Task: estimate the r2SCAN result for hexagonal Hf2Ti (No. 194).
Answer: volume per atom 20.5 Å³ per atom

Q: What does r2SCAN give for Cs2Zr7Ta2C6Bi4 (P-3)?
A: The B_0 is 47 GPa.

Task: estimate the PBEsol result for Ba2PdPb (P21/m).
Answer: volume per atom 34.9 Å³ per atom

Q: What does r2SCAN give for tetragonal WB (tungsten monoboride) (No. 141)?
A: The heat of formation is 0.83 eV per atom.
Experimentally, WB (tetragonal, I41/amd) has a formation enthalpy of -71.1 kJ/mol (298 K).

Task: estimate the r²SCAN+rVV10 result for tetragonal Al2Mg5Te8 (No. 119).
Answer: shear modulus μ 15 GPa and elastic modulus 39 GPa

Q: What does r²SCAN+U give for BaFeO2 (P4/mmm)?
A: The B_0 is 107 GPa.

Q: What does PBEsol give for trigonal Hf4Sc18Zn41 (No. 143) (compare: mixture)?
A: The PBEsol equilibrium volume is 16.72 Å³ per atom and the PBEsol formation enthalpy ΔH_f at 0 K is -0.339 eV per atom.

Q: What does r2SCAN give for trigonal La2NiS2Sr (No. 164)?
A: The mass density is 5.12 g/cc, the E_coh per atom is 4.99 eV per atom and the D(E_F) is 0.187 per eV per atom.

Q: What does r2SCAN give for trigonal Hf10N20Y9 (No. 164)?
A: The B_0 is 201 GPa.

Task: estimate the HSE06 result for orthorhombic Ag2GeS3 (No. 58).
Answer: calculated minimum direct band gap 2.04 eV and calculated band gap with SOC 2.03 eV
As measured, Ag2GeS3 (Cmc21) has a smallest direct gap of 2.13 eV (powder, UV-vis diffuse reflectance) and a band gap of 1.98 eV (optical absorption edge).

Q: What does r2SCAN give for the (116) surface of Ac3Os4Ge13 (I-4m2)?
A: The surface energy is 0.99 J m⁻².

Task: estimate the r2SCAN result for orthorhombic Cu2GeSSe2 (No. 44).
Answer: B_0 71 GPa

Q: What does PET-MAD give for the hexagonal AsSSc2 (10-10) surface (No. 194)?
A: The ΔE_ads of undissociated NH3 (relaxed and computed with an ML potential) is -1.30 eV.

Q: What does r2SCAN give for monoclinic Al6Os4SiZn (No. 5)?
A: The shear modulus μ is 124 GPa and the elastic modulus is 311 GPa.

Q: What does r²SCAN+rVV10 give for TaNi2Te3 (P21/m)?
A: The magnetic moment is 0.00 μ_B/atom.

Task: estimate the r²SCAN+rVV10 result for monoclinic F2HfO11P2Ta2 (No. 4).
Answer: magnetic moment 0.00 μ_B/atom

Task: estimate the r²SCAN+rVV10 result for Na3As (Fm-3m).
Answer: heat of formation -0.51 eV per atom
Experiment gives Na3As (P63/mmc) a formation enthalpy of -205.02 kJ/mol (single crystal, 298.15 K).

Task: estimate the r2SCAN result for the (0001) surface of Zr4Tl2C3 (P-3m1) (remark: on (0001), next to Tl).
Answer: activation barrier E_a for dissociative adsorption of H2(g) calculated with the r2SCAN functional 1.18 eV, r²SCAN transition state energy for dissociative chemisorption of H2 1.18 eV and r²SCAN co-adsorption energy of adjacent H2 fragments 0.48 eV

Q: What does r²SCAN+rVV10 give for trigonal K2Ba4C12H7 (No. 164)?
A: The volume per atom is 15.0 Å³ per atom.

Q: What does r2SCAN give for the (10-1) surface of Mo10As7 (Pm)?
A: The surface energy is 1.01 J m⁻².

Q: What does r2SCAN give for RhPt5 (P-3m1)?
A: The mass density is 19.83 g/cc, the energy relative to competing phases is 17 meV per atom, the E_coh per atom is 5.64 eV per atom and the D(E_F) is 1.76 per eV per atom.

Task: estimate the r²SCAN+rVV10 result for CsNb3O6 (P-62m).
Answer: B_0 85 GPa

Q: What does r2SCAN give for the (0001) surface of LiMgSiS (R-3m)?
A: The surface energy is 0.37 J m⁻².

Q: What does r²SCANh give for Ag15BiAl16Se24S8 (P1)?
A: The magnetic moment is 0.00 μ_B/atom.

Task: estimate the r2SCAN result for the orthorhombic Al4RhSr (011) surface (No. 63).
Answer: electron work function 3.44 eV

Task: estimate the r²SCAN+rVV10 result for FrBO2 (Pnma).
Answer: B_0 38 GPa

Task: estimate the r2SCAN result for the tetragonal Nb5Se4 (001) surface (No. 87) (slab: large).
Answer: meta-GGA (r2SCAN) adsorption energy for *H -1.22 eV

Q: What does HSE06 give for skutterudite iridium triantimonide?
A: The calculated energy gap is 0.73 eV.

Task: estimate the r2SCAN result for hexagonal C2PbTaZr2 (No. 194).
Answer: B_0 160 GPa

Task: estimate the r²SCAN+U result for the monoclinic FeO6Si2V (010) surface (No. 14) (on: cation).
Answer: CO adsorption energy (ΔE_ads) at a cationic metal or metalloid center -1.13 eV, H2O adsorption energy (ΔE_ads) at a cationic metal or metalloid center -1.30 eV and E_ads(CO) − E_ads(H2O) on a metal or metalloid ion 0.17 eV

Q: What does r2SCAN give for tetragonal AcRuSi (No. 129)?
A: The shear modulus μ is 37 GPa and the elastic modulus is 89 GPa.

Task: estimate the r²SCAN+rVV10 result for 2H-molybdenum diselenide (No. 194).
Answer: magnetic moment 0.00 μ_B/atom